Task: estimate the PBEsol result for RbFe2Bi2 (I4/mmm) (spins alternating (100) planes).
Answer: mass density 7.875 g/cc and ⟨dNN⟩ 2.861 Å

Measurements on GdBi2O4Br (P4/mmm) find a = 3.896, c = 9.172 Å (diffraction).
Q: What does PBE give for GdBi2O4Br (P4/mmm)?
A: The mass density is 8.192 g/cc, the ⟨dNN⟩ is 2.440 Å, the lattice constant a is 3.940 Å, the c-axis lattice parameter is 9.390 Å and the ⟨dNN⟩ (Gd site, 8-fold coordination) is 2.427 Å.

Q: What does PBEsol give for Ta2Zr3CN4 (I4/mmm)?
A: The mass density is 10.23 g/cc, the ⟨dNN⟩ is 2.218 Å, the lattice constant a is 3.173 Å, the c-axis lattice parameter is 22.68 Å and the ⟨dNN⟩ (Zr site, 6-fold coordination) is 2.264 Å.

Task: estimate the PBE result for Sc3AlGe (Pm-3m).
Answer: mass density 3.085 g/cc, ⟨dNN⟩ 2.716 Å, lattice constant a 5.016 Å and ⟨dNN⟩ (Ge site, 6-fold coordination) 2.508 Å